DFT results

Cd3ZnSe4 in P3m1, +4.5% shear strain between [11-20] and [1-100] by PBEsol => hole mass (harmonic mean over directions) 0.137 m_e
CsYSn2O6 in P4/mmm by PET-OMat-S (machine-learned potential) => bulk modulus 137 GPa
PbSi5C6 in P31m by RPBE => calculated smallest direct gap 2.575 eV
LaYCo2O6 in P-3m1 by PBE+U (remark: not the ground state) => net moment 0.80 μB per atom
InGaNSb in Pmm2 by MACE-MPA-0 (machine-learned potential) (remark: doubtful: it relaxed to a cell whose proportions differ from the given one's by over 8%) => volume 21.5 Å³ per atom
Mo3CrN4 in P-6m2, +0.8% biaxial strain in the (0001) plane by PBEsol => volume 9.4 Å³ per atom
HfZrO4 in P-3m1, +4.5% shear strain between [1-100] and [11-20] by PBE+D3(BJ) => calculated smallest direct gap 4.251 eV
La3Ta2N3O4 in I-4m2, -2.25% uniaxial strain along [110] by PW91 => calculated band gap 0.00 eV
hexagonal close-packed elemental ruthenium, -1.5% biaxial strain in the (10-10) plane by PBEsol => density of states within about 0.2 eV of the Fermi level 0.778 states/eV per atom, mean Fermi velocity 6.876 10⁵ m/s
Ta2WMoP4 in Pmm2 by PET-OMAD-S (machine-learned potential) => shear modulus (Hill average) 114.3 GPa, Young's modulus (Hill average) 290.9 GPa, Poisson's ratio (Hill average) 0.273, longitudinal speed of sound in a polycrystal 5.827 km/s, transverse speed of sound in a polycrystal 3.257 km/s, elastic Debye temperature 440.2 K
NaAlS2 in I41/amd by LDA => lowest optical phonon at the zone centre (negative if imaginary) -172.4 cm⁻¹
Fe2Co2PdNi3 in Pmm2, +2% biaxial strain in the (001) plane by EAM (force field) => volume 11.8 Å³ per atom
Zr2CO in R-3m, at 7.5 GPa by PBEsol => volume 11.9 Å³ per atom
TaNbV2O10 in Amm2, +1% biaxial strain in the (001) plane by PBE => volume 16.1 Å³ per atom
yttrium sesquioxide in P-421c, +1.6% biaxial strain in the (110) plane by r²SCAN => calculated band gap 3.80 eV [experimental value: unstrained Y2O3 (cubic bixbyite, Ia-3): optical gap 5.71 eV (powder, diffuse reflectance)]
PbAlS2F in P4/mmm, +6.75% shear strain between [001] and [100] by PBEsol => energy relative to the unstrained cell 13.16 meV/atom, shear stress 3.641 GPa